1. full-Heusler GaCo<sub>2</sub>Fe, (110) surface, slab thickness = 6.0 Å: HSE06 hybrid DFT net moment 1.59 μB per atom
2. MnAl2Ge, (001) film, about 8 Å thick (on the ordered crystal's own axes), with In for the outermost Al: BEEF-vdW net moment 0.61 μB per atom
3. rhombohedral Pt<sub>4</sub>Co [R-3m], (10-11) surface, slab thickness = 9.4 Å: r2SCAN meta-GGA net moment 0.72 μB per atom
4. tetragonal Ni<sub>2</sub>PdPtFe<sub>6</sub> [P4mm], (110) surface, slab thickness = 5.6 Å: AM05 net moment 1.97 μB per atom
5. tetragonal PtEuGe<sub>3</sub> [I4mm]: r2SCAN meta-GGA net moment 1.35 μB per atom [lab value: saturation moment per atom 1.3 μB (BaNiSn3-type tetragonal, single crystal, in a saturating field, 1.85 K, magnetisation)]
6. Heusler InPd<sub>2</sub>Dy: PBEsol+SOC net moment 1.19 μB per atom
7. cubic AgV<sub>4</sub>Te<sub>8</sub> [F-43m]: DFT (PBEsol) net moment 0.49 μB per atom
8. orthorhombic Co<sub>3</sub>Mn<sub>2</sub>Si [Cmmm], (010) surface, slab thickness = 6.0 Å: HSE06 hybrid DFT net moment 1.86 μB per atom
9. tetragonal NiNa<sub>2</sub>RbO<sub>2</sub> [I4/mmm]: r2SCAN+rVV10 net moment 0.17 μB per atom
10. hexagonal LaCmCl<sub>6</sub> [P-6]: HSE06 hybrid DFT net moment 0.88 μB per atom
11. tetragonal TiErSi [P4/nmm], (001) surface, slab thickness = 7.5 Å: r2SCAN meta-GGA (remark: doubtful: the cell isn't fully relaxed) net moment 1.14 μB per atom
12. FePdP [P4/nmm], (100) surface, 7.2 Å film: r2SCAN+rVV10 net moment 0.77 μB per atom
13. hexagonal AlFe<sub>3</sub>Sc<sub>2</sub> [P6<sub>3</sub>/mmc], (10-10) surface, slab thickness = 4.3 Å: DFT (PBEsol) net moment 0.85 μB per atom
14. orthorhombic Pd<sub>3</sub>V<sub>2</sub> [Cmcm], (100) surface, slab thickness = 13.5 Å: MS-B86bl net moment 0.71 μB per atom
15. cubic GaCoRuTa [F-43m], (110) surface, slab thickness = 4.3 Å: r2SCAN meta-GGA net moment 0.08 μB per atom
16. orthorhombic IrV<sub>2</sub>WO<sub>8</sub> [Imm2]: DFT (PBEsol) net moment 0.17 μB per atom
17. Fe2Ir [C2/m], (110) surface, 7.9 Å film: HISS (remark: doubtful: the run may have ended in a false, metastable or unconverged electronic or spin state) net moment 2.56 μB per atom
18. monoclinic CrAgBaTe<sub>3</sub> [P2<sub>1</sub>/m], (001) surface, slab thickness = 9.5 Å: WC net moment 0.50 μB per atom
19. monoclinic Gd<sub>2</sub>Ge<sub>2</sub>O<sub>7</sub> [C2/m], (110) surface, slab thickness = 11.1 Å: HSEsol net moment 1.27 μB per atom
20. GdB2 [P6/mmm], (11-20) surface, 8.2 Å film: HSE06 hybrid DFT net moment 2.40 μB per atom
21. trigonal Ni<sub>2</sub>Rh<sub>7</sub> [P-31m], (0001) surface, slab thickness = 12.8 Å: r2SCAN+rVV10 net moment 0.48 μB per atom
22. orthorhombic Co<sub>5</sub>V [Cmmm], (010) surface, slab thickness = 10.5 Å: r2SCAN meta-GGA (remark: doubtful) net moment 1.05 μB per atom
23. trigonal Mo<sub>2</sub>FeKO<sub>8</sub> [P-3m1], (10-10) surface, slab thickness = 4.9 Å: HSE06 hybrid DFT net moment 0.42 μB per atom
24. half-Heusler SnPtMn [F-43m]: r2SCAN+rVV10 net moment 1.33 μB per atom [lab value: saturation moment per atom 1.17 μB (C1b)]
25. triclinic Ni<sub>4</sub>Pt<sub>7</sub> [P-1], (100) surface, slab thickness = 4.5 Å: PBEsol+SOC net moment 0.28 μB per atom
26. BaMnPtO6 [P312]: BLYP net moment 0.11 μB per atom
27. tetragonal Ir<sub>2</sub>MnHf<sub>3</sub> [P4/mmm], (110) surface, slab thickness = 6.9 Å: r2SCAN+rVV10 net moment 0.42 μB per atom
28. In3Ti2SnO6 [C2/m]: DFT-LDA net moment 0.12 μB per atom
29. rhombohedral RhRaF<sub>6</sub> [R-3m], (11-20) surface, slab thickness = 11.4 Å: r2SCAN meta-GGA net moment 0.12 μB per atom
30. rhombohedral NiPdF<sub>6</sub> [R-3], (11-20) surface, slab thickness = 12.3 Å: HSE06 hybrid DFT net moment 0.25 μB per atom
31. rhombohedral Al<sub>3</sub>Fe<sub>8</sub> [R-3m]: r2SCAN meta-GGA net moment 1.68 μB per atom
32. cubic Al<sub>12</sub>V [Im-3], (001) surface, slab thickness = 7.5 Å: DFT-LDA net moment 0.06 μB per atom